Calculated properties

Compound; Space group; observed; Method; Remark; Result
intermetallic BaSrCa2Sn2; P4mm; -; r2SCAN+rVV10; -; "electron DOS mass 0.35 m0; electron effective mass in the lightest direction 0.23 m0; heaviest principal electron mass 0.48 m0; energy separation to the next conduction band at the CBM 0.58 eV; valence-band DOS effective mass 1.75 m0; hole effective mass in the lightest direction 0.62 m0"
Ge1 N1 Na1 Se1; Pca2_1; -; r2SCAN+rVV10 with independent particles and HSE06's gap, where absorption reaches 1 per μm; 0.36 eV above the gap; photon energy at which the absorption coefficient reaches 1 μm⁻¹ 2.71 eV
orthorhombic perovskite lanthanum gallate; -; band gap 4.4 eV; HSE06; -; computed energy band gap 5.42 eV
indium niobium telluride (In3NbTe4); I-43m; -; r2SCAN with spin-orbit coupling; -; "fraction of the CBM spin texture along a single axis (r2SCAN) 100 %; r2SCAN spin splitting at the conduction band minimum 46 meV; proportion of spin along one axis at the top of the valence band (r2SCAN meta-GGA) 100 %; VBM spin splitting (r2SCAN) 18 meV; coefficient of the k-linear term in the conduction-band-edge spin splitting calculated with r2SCAN 0.65 eV Å"
CuBr; Fm-3m; CuBr (cubic, F-43m): band gap 2.94 eV (300 K, direct); HSE06; -; computed energy band gap 1.98 eV
Li6BeO4; C2/c; -; r2SCAN; -; net spin moment 0.00 μ_B/atom
thallium fluoride; I4_1/amd; TlF (Pbcm): formation enthalpy -325 kJ/mol (298 K); rev-vdW-DF2; -; formation energy from the elements -1.77 eV atom⁻¹
copper platinum oxide (CuPt3O4); Pm-3n; -; r2SCAN; the magnetic order is undecided; net spin moment 0.02 μ_B/atom
potassium hexachlorohafnate; P2_1/c; -; r2SCAN; -; "mass density 2.96 g/cm3; E_hull (compound itself excluded from the hull) -99 meV per atom; cohesive energy per atom 4.03 eV atom⁻¹"
copper vanadium oxide (CuVO3); R3c; -; r2SCAN; -; "mass density 5.45 g/cm3; E_hull (compound itself excluded from the hull) 62 meV per atom; cohesive energy per atom 5.27 eV atom⁻¹"
Ba1 O3 Sb1 Se1; R-3; -; r2SCAN; -; computed Kane energy parameter of the lowest vertical band-to-band transition 0.34 eV
intermetallic Li5Cd2Bi5; P4mm; -; r2SCAN+rVV10, for the best-conducting or the mean polarisation; -; lowest plasmon energy for the most conductive or the average polarisation 12.07 eV
Cl1 H3 K4; Pm-3m; -; HSE06+D3; -; computed energy band gap 4.42 eV
Bi1 Cl2 I4 Sb1; C2/m; -; r2SCAN+D4; -; formation energy from the elements -0.64 eV atom⁻¹
intermetallic BaIr2; Fd-3m; -; r2SCAN+rVV10; -; "mass density 14.40 g/cm3; E_hull (compound itself excluded from the hull) 186 meV per atom; cohesive energy per atom 5.92 eV atom⁻¹; density of states at the Fermi level 0.71 per eV per atom"
BaNbN2; P4/nmm; -; r2SCAN+rVV10, for the best-conducting or the mean polarisation; -; lowest plasmon energy for the most conductive or the average polarisation 12.58 eV
rubidium auride; P-1; RbAu (CsCl type, Pm-3m): density 6.78 g/cm³; r2SCAN; -; "mass density 6.96 g/cm3; E_hull (compound itself excluded from the hull) 29 meV per atom; cohesive energy per atom 2.39 eV atom⁻¹; density of states at the Fermi level 0.03 per eV per atom"
K2RhInH6; R-3m; -; HSE06; -; net spin moment 0.00 μ_B/atom
TlTaSe2; P63/mmc; -; r2SCAN; -; atomic volume 23.3 A^3/atom
KThP3O10; P212121; -; r2SCAN; -; atomic volume 14.1 A^3/atom
B2 Cd1 O6 Zr1; R32; -; r2SCAN+rVV10; -; computed minimum direct band gap 4.58 eV
Cs2Pd3Se4; Fmmm; -; r2SCAN+rVV10; -; "lowest optic-mode frequency ω_opt,min 55 cm⁻¹; ω_max(Γ) with LO–TO splitting 249 cm⁻¹"
zinc tetracyanonickelate; Cccm; ZnNi(CN)4 (P42/mcm): highest zone-centre phonon 2214 cm⁻¹ (powder, Raman spectroscopy); r2SCAN; without LO-TO splitting; top zone-centre optical mode 2262 cm⁻¹
LiSbP2Se6; R-3; -; r2SCAN; -; formation energy from the elements -0.41 eV atom⁻¹